{"compound": "orthorhombic GaAl3N3P", "space_group": "Amm2, #38", "system": "-1% uniaxial strain along [010]", "method": "DFT (r2SCAN)", "longest P bond length in the first coordination shell [Å]": 2.215, "mean transverse strain ε_trans [%]": 0.275}
{"compound": "monoclinic SrBi2O4", "space_group": "C2/m, #12", "system": "+2% uniaxial strain along [001], other dimensions held", "method": "r2SCAN+D3(BJ)", "elastic strain energy [meV per atom]": 0.780, "tension-positive uniaxial stress [GPa]": 0.656}
{"compound": "hexagonal TiCoSi", "space_group": "P63mc, #186", "method": "PET-OMat-S (machine-learned potential)", "isotropic shear modulus μ (Hill approximation) [GPa]": 71.14, "Hill-averaged Young's modulus [GPa]": 185.7, "second-order elastic constant C11 [GPa]": 301.1, "second-order elastic constant C12 [GPa]": 130.3, "second-order elastic constant C13 [GPa]": 112.0, "second-order elastic constant C33 [GPa]": 177.6}
{"compound": "triclinic PN2Br5", "space_group": "P1, #1", "method": "HSE06+D3(BJ)", "electron band mass [m_0]": 1.41}
{"compound": "Mg2AuCu", "space_group": "Fm-3m", "method": "HSEsol+SOC", "calculated band gap E_g [eV]": 0.0}
{"compound": "monoclinic BaPbHfZrO6", "space_group": "Cm, #8", "method": "MS-B86bl", "mixing energy relative to BaPbHf2O6 and BaPbZr2O6 in the Imm2 structure [meV per atom]": -0.195}
{"compound": "Y2ZrRh3", "space_group": "P-3m1", "method": "DFT (PBEsol)", "remark": "without LO-TO splitting", "highest optical phonon frequency at Γ [cm⁻¹]": 190}
{"compound": "monoclinic Zn4SeS2Te", "space_group": "Cm, #8", "system": "+2.4% uniaxial strain along [100]", "method": "Stillinger-Weber (force field)", "wavenumber of the lowest-lying optical phonon at the Brillouin zone centre (negative if imaginary) [cm⁻¹]": 83.58}
{"compound": "orthorhombic Y2NiAg", "space_group": "Amm2, #38", "method": "DFT (r2SCAN)", "electronic density of states near the Fermi level (within about 0.2 eV) [states/eV per atom]": 0.646, "mean magnitude of the group velocity on the Fermi surface [10⁵ m/s]": 4.330}
{"compound": "In3Te", "space_group": "R-3m", "method": "DFT (r2SCAN)", "calculated density [g cm⁻³]": 6.638, "mean nearest-neighbour distance [Å]": 3.097, "lattice parameter a [Å]": 4.182, "c-axis length [Å]": 23.39, "Te-site bond length averaged over the 6 nearest neighbours [Å]": 3.091}
{"compound": "tetragonal CaZrSb", "space_group": "P4/nmm, #129", "method": "hybrid DFT (HSE06)", "wavenumber of the lowest-lying optical phonon at the Brillouin zone centre (negative if imaginary) [cm⁻¹]": 93.61}
{"compound": "In3GaPAs3", "space_group": "R3m", "method": "DFT (r2SCAN)", "atomic volume [Å³/atom]": 26}
{"compound": "Nb2MoRu", "space_group": "Fm-3m", "method": "DFT (PBEsol)", "formation energy from the elements [eV atom⁻¹]": -0.2}
{"compound": "Bi2Te3-type indium(III) telluride", "space_group": "R-3m, #166", "system": "+2.4% uniaxial strain along [0001], other dimensions held", "method": "DFT-LDA", "electronic density of states near the Fermi level (within about 0.2 eV) [states/eV per atom]": 0.399}
{"compound": "monoclinic HgTlInSnI4", "space_group": "Cm, #8", "method": "r2SCAN+SOC", "remark": "doubtful", "hole eff. mass (directional harmonic avg.) [m_0]": 0.373}
{"compound": "monoclinic NbTi3Si4", "space_group": "Pm, #6", "method": "HSEsol", "calculated band gap E_g [eV]": 0.0}
{"compound": "monoclinic In4Al2AsPSb4", "space_group": "C2, #5", "system": "at 2 GPa", "method": "hybrid DFT (HSE06)", "remark": "without LO-TO splitting", "highest optical phonon frequency at Γ [cm⁻¹]": 360}
{"compound": "tetragonal CsKNa2Te2", "space_group": "P4mm, #99", "system": "+2.4% biaxial strain in the (110) plane", "method": "DFT-LDA", "calculated lowest direct band-gap energy E_dir [eV]": 1.604}
{"compound": "BaSr3Zn2", "space_group": "P4mm", "system": "+1% uniaxial strain along [001]", "method": "SevenNet-0 (machine-learned potential)", "atomic volume [Å³/atom]": 40}
{"compound": "tetragonal BeOsGe", "space_group": "I4mm, #107", "system": "on the lattice of BeOsSi", "method": "DFT (PBEsol)", "remark": "without LO-TO splitting", "highest optical phonon frequency at Γ [cm⁻¹]": 544}
{"compound": "chalcostibite copper antimony disulfide", "space_group": "Pnma, #62", "expt.": "volume = 20.70 Å³/atom (diffraction)", "method": "HSE06+D3(BJ)", "atomic volume [Å³/atom]": 20}
{"compound": "tetragonal Hg2GeSnBi4", "space_group": "I-4, #82", "method": "DFT (r2SCAN)", "atomic volume [Å³/atom]": 37}
{"compound": "tetragonal Sc3ZnAl2", "space_group": "P4/mmm, #123", "system": "-3% biaxial strain in the (110) plane", "method": "HSEsol", "remark": "without LO-TO splitting", "highest optical phonon frequency at Γ [cm⁻¹]": 332}
{"compound": "YTi3", "space_group": "Cmcm", "method": "DFT (PBEsol)", "remark": "without LO-TO splitting", "highest optical phonon frequency at Γ [cm⁻¹]": 234}
{"compound": "trigonal MgCdSSe", "space_group": "P3m1, #156", "system": "+3% biaxial strain in the (0001) plane", "method": "GW (G0W0 from r2SCAN)", "calculated lowest direct band-gap energy E_dir [eV]": 2.588}
{"compound": "rhombohedral KGaC2O6", "space_group": "R-3, #148", "method": "DFT (r2SCAN)", "atomic volume [Å³/atom]": 12}
{"compound": "corundum vanadium sesquioxide", "system": "+2% biaxial strain in the (11-20) plane, other dimensions held", "expt.": "unstrained V2O3 (monoclinic, antiferromagnetic insulator, C2/c): band gap = 0.75 eV (single crystal, optical conductivity)", "method": "DFT (r2SCAN)", "calculated band gap E_g [eV]": 0.0}
{"compound": "HfNbCAl", "space_group": "P63mc", "method": "DFT-LDA", "formation energy from the elements [eV atom⁻¹]": -0.7}
{"compound": "orthorhombic V5Pb", "space_group": "Cmmm, #65", "method": "DFT (r2SCAN)", "remark": "without LO-TO splitting", "highest optical phonon frequency at Γ [cm⁻¹]": 320}
{"compound": "CoAuSn2", "space_group": "P-3m1", "method": "MACE-MPA-0 (machine-learned potential)", "remark": "without LO-TO splitting", "highest optical phonon frequency at Γ [cm⁻¹]": 197}
{"compound": "trigonal Ba3FeBi2O9", "space_group": "P-3m1, #164", "method": "DFT (r2SCAN)", "lattice parameter a [Å]": 5.943, "c-axis length [Å]": 7.306, "calculated density [g cm⁻³]": 7.653, "mean nearest-neighbour distance [Å]": 2.249, "shortest bond length from Fe to its first coordination sphere [Å]": 2.015, "longest Fe bond length in the first coordination shell [Å]": 2.015}
{"compound": "cubic ZrIr2Zn", "space_group": "Fm-3m, #225", "method": "optB88-vdW", "atomic volume [Å³/atom]": 16}